At the LDA level, neutral antisite sulfur on the gallium sublattice in GaInS$_2$ (space group P-3m1, no. 164) (under +0.75% of biaxial strain in the (0001) plane, 32-atom cell, from the pure elements) (remark: doubtful: it includes the strain energy of another functional's geometry) shows a formation energy of 2.13 eV.
At the PBEsol level, the (001) surface of Ni3Ga4 (space group C2/m) (4.6 Å film) shows a mean distance to the nearest neighbour of 2.381 Å, a distance between the film's outermost nuclei of 2.808 Å and a shortest distance between two atoms of 2.360 Å.
At the PBEsol level, the (100) facet of AgInSe$_2$ (silver indium selenide) (space group P4/nmm, no. 129) (3.9 Å film) shows a surface energy of 0.17 J/m².
At the MACE-MPA-0 (machine-learned potential) level, cubic BAs (space group F-43m) shows a volume of 13.9 Å³ per atom. When BAs (F-43m) is measured, the volume is 13.63 Å³/atom (diffraction).
According to LDA, AlGaInN$_3$ (space group P3m1, no. 156) has a computed band gap of 1.16 eV.
At the PBE level, a fluorine dopant on an oxygen site in a sheet of SnO (tin monoxide) (5.56% F) shows a work function of 2.65 eV.
According to LDA, the (11-20) facet of Ca$_2$S$_3$SeZn$_2$ (space group P3m1, no. 156) (4.2 Å film) has an electron affinity of 3.21 eV.
At the HSE06@PBE level, the (11-20) facet of AlGaN$_2$ (space group P3m1, no. 156) (6.3 Å film) shows an electron affinity of 3.33 eV.
According to LDA, the (010) facet of Cu$_5$Mg$_3$ (space group Amm2, no. 38) (17.9 Å film) has a work function of 4.41 eV.
At the PBEsol+D3(BJ) level, the (100) surface of RbAuS (space group Cmcm) (13.2 Å film) shows a computed band gap of 1.93 eV.
According to PBEsol, a neutral O vacancy (next to 2 Hf, 1 Nb and 1 Zr) in HfZrNb2O8 (space group Pm) (24-atom cell) has a mean outward shift of the defect site's first shell of neighbours of -0.028 Å and a largest shift of a host atom of 0.099 Å.
At the r²SCAN level, zinc blende GeSn shows a density of states within about 0.4 eV of the Fermi level of 0.036 states/eV per atom, a shear modulus (Hill average) of 35.76 GPa, a Young's modulus (Hill average) of 88.08 GPa, an energy of mixing from Ge and Sn in the Fd-3m structure of 30.80 meV/atom, a Poisson's ratio (Hill average) of 0.232 and a longitudinal speed of sound in a polycrystal of 4.306 km/s.
At the r²SCAN+D4 level, the (11-20) surface of GaAlAs2 (space group P3m1) (16.0 Å film) shows a surface energy of 0.83 J/m².
At the PBE+D3(BJ) level, an isolated sheet of BiSbSeTe$_2$ (space group R3m, no. 160) (1 layer) (remark: doubtful) shows an ionization energy of 5.14 eV.
According to HSE06@PBE, the (100) facet of HfZrO$_4$ (HZO) (space group I-4m2, no. 119) (6.0 Å film) has a computed smallest direct gap of 5.820 eV.
According to PBEsol, a gallium dopant on a silicon site in α-cristobalite silica (space group P4$_1$2$_1$2, no. 92) (12.5% Ga) (remark: doubtful) has a net spin moment of the cell of 0.002 μB and a largest spin moment on one atom of 0.001 μB.